As measured, CoPt (P4/mmm) has a formation enthalpy of -25 kJ/mol (thermochemical compilation). MACE-MPA-0 (machine-learned potential) gives intermetallic CoPt (space group #62) a formation energy of -0.06 eV per atom.

revTPSS predicts that intermetallic Mg$_{2}$Au$_{3}$Ag$_{4}$ (space group #12) (remark: doubtful: it includes the strain energy of another functional's geometry) has a formation energy of -0.25 eV per atom.